At the DD-RSH-CAM with spin-orbit coupling level, chalcopyrite Ga2AsP shows a calculated lowest direct band-to-band transition energy minus band gap in DD-RSH-CAM of 0.00 eV.
According to DFT-HSE06, Li6ThZr2N6 (P-31m) has a calculated minimum direct band gap of 3.44 eV and a calculated Eg (with SOC) of 2.98 eV.
According to DFT-HSE06, YAgCs2Br6 (I4/m, no. 87) has a calculated bandgap energy of 4.7 eV.
According to DFT-r2SCAN, ZrTe2O6 (P2_1, no. 4) has a formation enthalpy of -2.0 eV atom⁻¹.
According to DFT-r2SCAN, Mo3ReC2 (P-6m2) has a ρ of 11.45 g/cm3, an energy above the lowest-energy combination of other phases of 141 meV per atom, an E_coh per atom of 6.59 eV atom⁻¹ and a density of states at the Fermi energy of 0.55 per eV per atom.
At the DFT-r2SCAN level, the neutral point defect v_O in V2InO5 (Cmcm, no. 63) (O-rich conditions) shows an E_f of 3.8 eV.
According to DFT-HSE06, MgZnHfO4 (P4122) has a calculated minimum direct band gap of 5.28 eV.
According to HSEsol, Ba3In2P4 (C2/c) has a calculated minimum direct band gap of 1.76 eV, a calculated Eg (with SOC) of 1.76 eV, a ρ of 4.82 g/cm3 and an energy above the lowest-energy combination of other phases of -21 meV per atom.
According to r2SCAN+rVV10, the (2-1-11) CoTe3 surface (P-31m, no. 162) (spin-restricted) has a surface energy per unit area of 0.5 J/m^2.
At the DFT-HSE06 level, Ca2Cs2SbAs (Pmma, no. 51) shows a calculated bandgap energy of 2.1 eV.
According to r2SCAN+rVV10, Bi2CuAc (I4/mmm, no. 139) has a shear elastic modulus of 25 GPa and an E of 67 GPa.
At the DFT-r2SCAN level, MnZr5Si3 (P-62m, no. 189) shows a ρ of 5.96 g/cm3, an energy above the lowest-energy combination of other phases of 208 meV per atom, an E_coh per atom of 5.68 eV atom⁻¹ and a density of states at the Fermi energy of 0.38 per eV per atom.
At the DFT (LDA) level, AlN (P42/mnm) shows a calculated bandgap energy of 4.0 eV. In experiments on AlN (wurtzite, P63mc), the band gap is 6.0 eV (300 K).
According to DFT-HSE06, MnCs2Se2 (Ibam, no. 72) has a calculated minimum direct band gap of 3.43 eV.
At the DFT-HSE06 level, Al3Be2Mg2Li3S10 (I-42d, no. 122) shows a calculated minimum direct band gap of 4.41 eV.
According to DFT-r2SCAN, LaPO4 (P2_1/c, no. 14) has a shear elastic modulus of 53 GPa and an E of 139 GPa. In experiments on it, the shear modulus is 52 GPa (monazite) and the Young's modulus is 133 GPa (polycrystal).
At the r2SCAN+U level, NiMgO3 (R-3, no. 148) shows a V/N of 9 A^3/atom.
At the r2SCAN+rVV10 level, Cs2S2 (Immm, no. 71) shows a ρ of 3.30 g/cm3, an energy above the lowest-energy combination of other phases of 12 meV per atom and an E_coh per atom of 3.08 eV atom⁻¹. In experiments on it, the density is 3.83 g/cm³.
At the DFT-r2SCAN level, Co5FeTi2 (P4/mmm, no. 123) shows an rms electron velocity at the Fermi level of 3.30 10⁵ m/s, a plasma frequency along the a axis of 4.36 eV, a b-axis plasma energy ħω_p of 4.36 eV and a plasma frequency along the c axis of 2.66 eV.
According to DFT-r2SCAN, InScNa2Se4 (P2/m, no. 10) has a r2SCAN-calculated ε_inf of 6.60.
According to DFT-HSE06, β-Ga2Se3 has a V/N of 25 A^3/atom. Measurements on Ga2Se3 (Cc) find a volume of 24.56 Å³/atom (diffraction).
At the DFT-r2SCAN level, TaGaGd2O7 (Imma, no. 74) shows a V/N of 12 A^3/atom.
According to DFT-r2SCAN, Hf2CrN4 (R3m, no. 160) has a formation enthalpy of -1.4 eV atom⁻¹.
At the DFT-r2SCAN level, Ga7Co8Ge5 (P1, no. 1) (remark: the magnetic order is undecided) shows a magnetic moment per atom of 0.0 μB per atom.
According to DFT-r2SCAN, CoY3Si4 (P-62c, no. 190) has a ρ of 4.46 g/cm3, an energy above the lowest-energy combination of other phases of 162 meV per atom, an E_coh per atom of 5.13 eV atom⁻¹ and a density of states at the Fermi energy of 0.54 per eV per atom.
According to DFT-r2SCAN, Nb13Yb6C18 (R-3, no. 148) has a ρ of 8.93 g/cm3, an energy above the lowest-energy combination of other phases of 15 meV per atom, an E_coh per atom of 6.84 eV atom⁻¹ and a density of states at the Fermi energy of 0.32 per eV per atom.
At the DFT-r2SCAN level, Y2CuAu3 (Cm) shows a ρ of 11.21 g/cm3, an E_coh per atom of 4.48 eV atom⁻¹ and a density of states at the Fermi energy of 0.403 per eV per atom.
At the DFT-r2SCAN level, the (210) surface of Ir2TaO6 (P42/mnm) shows a surface energy per unit area of 1.8 J/m^2.
According to DFT-r2SCAN, the (100) TaSc3LaCN4 surface (C2/m, no. 12) has a surface energy per unit area of 0.4 J/m^2.
At the DFT-r2SCAN level, Ag3S4O16 (P-1, no. 2) shows a K0 of 19 GPa.
At the r2SCAN, from the Fermi surface level, BeCo3Ta2 (P6_3/mmc, no. 194) shows a ⟨ħω_p⟩ of 2.58 eV.
According to r2SCAN+rVV10, Hf4KN5 (R-3m, no. 166) has a fractional area of the dominant set of symmetry-equivalent faces on the Wulff polyhedron of 47 %, an elongation of the Wulff polyhedron of 1, a particle sphericity from the Wulff construction of 0.75 and a formation energy ΔEf for a 5 nm crystallite of -1.636 eV atom⁻¹.